Simulation summary

rock-salt ScN (uniaxial strain ε = +3% along [001]) was studied in MACE-MPA-0+D3(BJ) (machine-learned potential), where its energy relative to the unstrained cell equals 11.04 meV/atom and its uniaxial stress, positive in tension equals 9.988 GPa.

Experimentally, unstrained TiO2 (I41/amd) has a volume of 11.37 Å³/atom (298 K, diffraction). anatase TiO2 (I41/amd, No. 141) ((001) biaxial strain, ε = -1%) was studied in Buckingham (force field), where its volume equals 11.2 Å³ per atom.